{"compound": "RhCo9", "space_group": "Amm2, orthorhombic", "method": "PBE", "density [g/cm³]": 9.323, "mean distance to the nearest neighbour [Å]": 2.474, "lattice constant a [Å]": 4.076, "lattice constant b [Å]": 12.65, "lattice constant c [Å]": 4.375, "mean distance from the Rh site to its 12 nearest neighbours [Å]": 2.547}
{"compound": "Co6TiSiGe5", "space_group": "P6mm", "system": "-0.75% uniaxial strain along [0001]", "method": "PBEsol", "volume [Å³/atom]": 12.3}
{"compound": "ordered Hf0.75Zr0.25O2", "space_group": "I-42m, tetragonal", "system": "uniaxial [001] strain of -1%", "method": "PBEsol", "remark": "doubtful", "hole mass (harmonic mean over directions) [m_e]": 1.775}
{"compound": "WHfO5", "space_group": "Pmn21, orthorhombic", "system": "uniaxial [100] strain of -1.5%", "method": "HSE06@PBE", "theoretical smallest direct gap [eV]": 2.569}
{"compound": "Al4NPAs2", "space_group": "R3m", "method": "B3LYP", "theoretical band gap [eV]": 0.86}
{"compound": "Pt4V2Ti2B7", "space_group": "I4/mmm, tetragonal", "method": "PBE", "lattice constant a [Å]": 11.39, "lattice constant c [Å]": 5.145}
{"compound": "ordered Na0.5Li0.5ScO2", "space_group": "C2/m, monoclinic", "method": "WC", "formation energy [eV/atom]": -3.09}
{"compound": "CoAu2Cu", "space_group": "C2/m", "system": "-1% biaxial strain in the (100) plane", "method": "PBEsol", "density of states within about 0.2 eV of the Fermi level [states/eV per atom]": 1.002, "mean Fermi velocity [10⁵ m/s]": 2.764, "spin polarisation near the Fermi level [%]": -70.09, "largest spin moment on one atom [μB]": 1.692, "energy relative to the unstrained cell [meV/atom]": 2.713, "mean in-plane stress, positive in tension [GPa]": -2.982}
{"compound": "Co4V3TiSi4", "space_group": "Pm, monoclinic", "system": "uniaxial [100] strain of +0.8%", "method": "PBEsol", "lattice constant a [Å]": 5.976, "lattice constant b [Å]": 3.544, "lattice constant c [Å]": 6.767, "density [g/cm³]": 6.358, "mean distance to the nearest neighbour [Å]": 2.322, "shortest distance from Si to its first shell of neighbours [Å]": 2.217}
{"compound": "ordered GeS0.25Se0.5Te0.25", "space_group": "Pm, monoclinic", "method": "HSE06", "theoretical smallest direct gap [eV]": 1.067}
{"compound": "CuAg2O3", "space_group": "C2/c, monoclinic", "system": "[100] axis strained by +4.5%, remaining dimensions unchanged", "method": "LDA", "density of states within about 0.4 eV of the Fermi level [states/eV per atom]": 0.524}
{"compound": "TaNbO5", "space_group": "P2/m", "system": "+1.5% biaxial strain in the (001) plane, other dimensions held", "method": "PBEsol", "mean distance to the nearest neighbour [Å]": 1.944, "shortest distance from O to its first shell of neighbours [Å]": 1.886, "longest distance from O to its first shell of neighbours [Å]": 2.173}
{"compound": "Tl2ClBr", "space_group": "P4mm", "method": "AM05", "remark": "doubtful: it includes the strain energy of another functional's geometry", "formation energy [eV/atom]": -0.85}
{"compound": "double perovskite BiYBa2O6", "method": "PBEsol", "remark": "without LO-TO splitting", "highest zone-center phonon frequency [cm-1]": 713}
{"compound": "ordered Ge0.5Si0.5AsCl", "space_group": "C2, monoclinic", "method": "PBE+D3", "volume [Å³/atom]": 30.5}
{"compound": "alpha-NaOH", "space_group": "Cmcm", "system": "-1% uniaxial strain along [100]", "method": "PBE", "mean electron effective mass [m_e]": 0.50}
{"compound": "Ba2ZnS3", "space_group": "P-6", "method": "PBE", "theoretical smallest direct gap [eV]": 1.440, "experimental value": "Ba2ZnS3 (Pnma): band gap 3.18 eV (powder, optical absorption spectrum)"}
{"compound": "β-TiIr", "space_group": "Pm-3m, cubic", "method": "r2SCAN", "remark": "doubtful: the cell is unstable against strain in DFT", "elastic constant C11 [GPa]": 0.62, "elastic constant C12 [GPa]": 355.4, "elastic constant C44 [GPa]": 83.92}
{"compound": "ordered MnTe0.75Se0.25", "space_group": "R-3m, rhombohedral", "method": "PBEsol", "theoretical band gap [eV]": 0.27}
{"compound": "ZrPbO2Se", "space_group": "P4/mmm, tetragonal", "system": "at a pressure of 5 GPa", "method": "HSE06@PBE", "theoretical smallest direct gap [eV]": 1.356}
{"compound": "cubic barium titanium oxide", "space_group": "Pm-3m, cubic", "system": "uniaxial [110] strain of -2.4%", "method": "PBEsol", "volume [Å³/atom]": 12.4, "experimental value": "unstrained BaTiO3 (Pm-3m): volume 12.86 Å³/atom (diffraction)"}
{"compound": "Pt3Ta", "space_group": "Pm-3m, cubic", "method": "LDA", "elastic constant C44 [GPa]": 84.57, "Poisson's ratio (Hill average)": 0.372, "longitudinal speed of sound in a polycrystal [km/s]": 4.473, "transverse speed of sound in a polycrystal [km/s]": 2.017, "elastic Debye temperature [K]": 273.7}
{"compound": "molybdenum ditelluride (MoTe2)", "system": "nanosheet, +0.8% in-plane uniaxial strain perpendicular to the shortest lattice vector", "method": "r2SCAN", "ionization energy [eV]": 5.09}
{"compound": "CsMnH3", "space_group": "Pm-3m", "method": "SevenNet-0 (machine-learned potential)", "elastic Debye temperature [K]": 357.3}
{"compound": "NaGaSe2", "space_group": "P-6m2", "method": "LAK", "remark": "doubtful: it includes the strain energy of another functional's geometry", "formation energy [eV/atom]": -0.32}
{"compound": "FeInO3", "space_group": "R-3, rhombohedral", "method": "PBEsol", "remark": "doubtful: it includes the strain energy of another functional's geometry", "formation energy [eV/atom]": -1.53}
{"compound": "ordered Ta0.75Nb0.25C", "space_group": "P2/c, monoclinic", "method": "AM05", "theoretical band gap [eV]": 0.00}
{"compound": "gallium(III) arsenide (GaAs)", "system": "at a pressure of 3 GPa", "method": "MS2", "volume [Å³/atom]": 21.7, "experimental value": "GaAs (F-43m) at ambient pressure: volume 22.59 Å³/atom (diffraction)"}
{"compound": "WNbC", "space_group": "P3m1, trigonal", "method": "r2SCAN", "remark": "doubtful: it includes the strain energy of another functional's geometry", "formation energy [eV/atom]": -0.36}
{"compound": "B2PN", "system": "nanosheet, uniaxial strain ε_xx = +0.8%, x ∥ shortest lattice vector", "method": "HSE06", "theoretical band gap [eV]": 2.86}
{"compound": "Ca2Mg2MnO5", "space_group": "R-3m", "method": "PBE+U", "net magnetic moment [μB/atom]": 0.00}
{"compound": "HfSSe", "system": "nanosheet, uniaxial strain ε_xx = +1.6%, x ∥ shortest lattice vector", "method": "PBEsol", "theoretical band gap [eV]": 0.66}